First-principles data

Task: estimate the HSE06 result for a Sb substitutional on Ti ($\mathrm{Sb_{Ti}}$) in gamma-CuTi-type TiAg (1 in 16).
Answer: density of states within about 0.4 eV of the Fermi energy 0.364 states/eV per atom

Task: estimate the r²SCAN result for MoCo$_{4}$Pt (space group No. 216) (remark: doubtful).
Answer: density of states within about 0.4 eV of the Fermi energy 1.087 states/eV per atom, degree of spin polarisation around E$_{F}$ -52.75 % and highest spin magnetic moment among all atomic sites 1.717 μB

Q: What does r2SCAN+rVV10 give for a Sb substitutional on Se ($\mathrm{Sb_{Se}}$) (site 4 of 4) in TiSnPt$_{2}$Se$_{8}$ (space group No. 2) (1 in 16)?
A: The density of states within about 0.4 eV of the Fermi energy is 0.253 states/eV per atom.

Q: What does N12 give for a neutral native Li interstitial ($\mathrm{Li_{i}}$) in LiIrPb$_{2}$O$_{6}$ (space group No. 146) (30-atom cell)?
A: The density of states within about 0.4 eV of the Fermi energy is 0.424 states/eV per atom.

Q: What does PBEsol give for ZnAl (space group No. 123)?
A: The density of states within about 0.4 eV of the Fermi energy is 0.323 states/eV per atom.

Q: What does PBEsol give for a Mn substitutional on Co ($\mathrm{Mn_{Co}}$) (site 1 of 5) in RuCo (space group No. 156) (20% Mn)?
A: The density of states within about 0.4 eV of the Fermi energy is 1.107 states/eV per atom, the degree of spin polarisation around E$_{F}$ is -5.63 %, the cell spin magnetic moment is 4.078 μB and the highest spin magnetic moment among all atomic sites is 1.490 μB.

Q: What does BEEF-vdW give for a neutral vacant Ba site ($\mathrm{Va_{Ba}}$) (14-fold site) in Ba$_{4}$CaAl$_{5}$Sn (space group No. 187) (33-atom cell)?
A: The density of states within about 0.4 eV of the Fermi energy is 0.481 states/eV per atom.

Task: estimate the HSE06 result for Sc$_{4}$Cu$_{2}$ZnAl (space group No. 166).
Answer: density of states within about 0.4 eV of the Fermi energy 0.535 states/eV per atom

Task: estimate the HSE06 result for a neutral vacant Pb site ($\mathrm{Va_{Pb}}$) in Rh$_{3}$InPbS$_{2}$ (space group No. 166) (28-atom cell).
Answer: density of states within about 0.4 eV of the Fermi energy 0.291 states/eV per atom

Task: estimate the r²SCAN result for Ti$_{6}$Ge$_{2}$Pt (space group No. 189).
Answer: density of states within about 0.4 eV of the Fermi energy 0.941 states/eV per atom

Task: estimate the r2SCAN+D3(BJ) result for V substituting for Ti (site 3 of 3) in Ti3Ta2NbRu6 (space group Fmm2) (1 in 6).
Answer: density of states within about 0.4 eV of the Fermi energy 0.918 states/eV per atom, degree of spin polarisation around E$_{F}$ 17.56 %, cell spin magnetic moment 2.62 μB and highest spin magnetic moment among all atomic sites 1.805 μB

Task: estimate the HSE06 result for a C substitutional on N ($\mathrm{C_{N}}$) (site 3 of 4) in Hf$_{6}$ZrN$_{7}$ (space group No. 12) (1 in 21).
Answer: density of states within about 0.4 eV of the Fermi energy 0.254 states/eV per atom

Task: estimate the HSE06 result for a Mn substitutional on Pt ($\mathrm{Mn_{Pt}}$) in Cu3Au-type PtCu$_{3}$ (1 in 8).
Answer: density of states within about 0.4 eV of the Fermi energy 0.211 states/eV per atom, degree of spin polarisation around E$_{F}$ -9.26 %, cell spin magnetic moment 4.961 μB and highest spin magnetic moment among all atomic sites 4.405 μB

Q: What does HSE06 give for a Pt substitutional on Fe ($\mathrm{Pt_{Fe}}$) (site 1 of 4) in Sc$_{3}$Fe$_{8}$Ga (space group No. 8) (1 in 24)?
A: The density of states within about 0.4 eV of the Fermi energy is 0.440 states/eV per atom, the degree of spin polarisation around E$_{F}$ is -34.42 %, the cell spin magnetic moment is 52.46 μB and the highest spin magnetic moment among all atomic sites is 2.975 μB.

Task: estimate the OFR2 result for Hf2PSeS (space group P1).
Answer: density of states within about 0.4 eV of the Fermi energy 0.286 states/eV per atom

Q: What does r²SCAN give for Sr2LaFe3O9 (space group P-3m1)?
A: The density of states within about 0.4 eV of the Fermi energy is 0.213 states/eV per atom, the degree of spin polarisation around E$_{F}$ is -10.53 % and the highest spin magnetic moment among all atomic sites is 3.411 μB.
Experimentally, Sr2LaFe3O9 (P-3c1) has an ordered moment of 3.28 μB (for Fe, 5 K, neutron powder diffraction).

Q: What does MVS give for Ni$_{3}$In (space group No. 221)?
A: The density of states within about 0.4 eV of the Fermi energy is 0.910 states/eV per atom, the degree of spin polarisation around E$_{F}$ is -65.09 % and the highest spin magnetic moment among all atomic sites is 0.330 μB.

Task: estimate the r²SCAN result for a neutral vacant Co site ($\mathrm{Va_{Co}}$) in tetragonal Sr$_{2}$CoOsO$_{6}$ (40-atom cell).
Answer: density of states within about 0.4 eV of the Fermi energy 0.436 states/eV per atom and highest spin magnetic moment among all atomic sites 2.884 μB

Task: estimate the MS-B86bl result for Hg substituting for Al (site 3 of 4) in Ga4Al4N7As (space group Cm) (25% Hg) (remark: doubtful: the k-mesh, or the interpolation on it, may be too coarse).
Answer: density of states within about 0.4 eV of the Fermi energy 0.142 states/eV per atom

Task: estimate the LDA result for In$_{4}$Sb$_{2}$Te$_{9}$ (space group No. 12).
Answer: density of states within about 0.4 eV of the Fermi energy 0.348 states/eV per atom

Task: estimate the PBEsol result for a La substitutional on U ($\mathrm{La_{U}}$) in UAsSb (space group No. 129) (1 in 8).
Answer: density of states within about 0.4 eV of the Fermi energy 1.732 states/eV per atom, degree of spin polarisation around E$_{F}$ 10.92 %, cell spin magnetic moment 2.006 μB and highest spin magnetic moment among all atomic sites 1.629 μB

Q: What does LDA give for orthorhombic La$_{2}$CuO$_{4}$?
A: The density of states within about 0.4 eV of the Fermi energy is 0.153 states/eV per atom.

Task: estimate the r²SCAN result for Pd2NiAu (space group P4/mmm).
Answer: density of states within about 0.4 eV of the Fermi energy 0.759 states/eV per atom, degree of spin polarisation around E$_{F}$ -63.84 % and highest spin magnetic moment among all atomic sites 1.105 μB

Task: estimate the PBEsol result for Ta$_{4}$CdC$_{2}$As (space group No. 38) (remark: doubtful: it relaxed to a cell whose proportions differ from the given one's by over 8%).
Answer: density of states within about 0.4 eV of the Fermi energy 0.342 states/eV per atom